Compound  Space group  Case  Theory  Remark  Result  experiment
rhombohedral SnTe  No. 166  lattice fixed to that of GeTe  DFT-LDA  doubtful  DOS within ~0.2 eV of E_F 0.124 states/eV per atom  -
rhombohedral ordered AlP0.5As0.5  No. 160  -1.5% uniaxial deformation along [11-20]  HSE06@PBE  -  computed bandgap energy 1.95 eV  -
trigonal Ti5HfCN5  No. 156  -  GGA-PBEsol  -  unit cell dimension a 3.030 angstrom; unit cell dimension c 14.76 angstrom; ρ 7.072 g/cm^3; average nearest-neighbor distance 2.126 angstrom  -
rhombohedral CoNiSi4  No. 166  -2% uniaxial deformation along [11-20]  GGA-PBEsol  -  unit cell dimension c 37.22 angstrom; ρ 5.064 g/cm^3; average nearest-neighbor distance 2.276 angstrom; minimum first-shell distance around Si 2.248 angstrom; distance from silicon to the furthest atom in its first coordination sphere 2.709 angstrom; mean lateral strain ε_lat 0.641 %  -
rhombohedral Li2TaAsO6  No. 146  (0001) biaxial strain, ε = +2.4%  HSE06@PBE  -  computed min. direct gap 4.610 eV  -
AlB5P6  Amm2  -  PET-OMat-S+D3(BJ) (machine-learned potential)  -  ΔH_f 0.18 eV/atom  -
tetragonal Ti2NbRu3  No. 123  -  GGA-PBEsol  -  ΔH_f -0.57 eV/atom  -
orthorhombic Pb3ZrTi2O9  No. 35  +3.6% uniaxial deformation along [010]  GGA-PBE  -  strain energy 7.071 meV per atom; uniaxial tensile stress (negative in compression) 4.745 GPa  -
tetragonal WRu  No. 123  -  DFT-LDA  -  V/N 14.2 Å^3/atom  -
In2GaAlS6  R3  -  GGA-PBE  -  elastic stiffness c33 129.0 GPa; elastic stiffness c44 22.13 GPa; hole effective mass (harmonic mean over directions) 0.694 mₑ  -
PbSi4C5  R3m  -  PET-OMat-S (machine-learned potential)  -  V/N 11.9 Å^3/atom  -
rock salt AgF  -  (001) biaxial strain, ε = +1.5%  PET-MAD-S 1.6 (machine-learned potential)  -  V/N 15.1 Å^3/atom  unstrained AgF (Fm-3m): volume 14.89 Å³/atom (diffraction)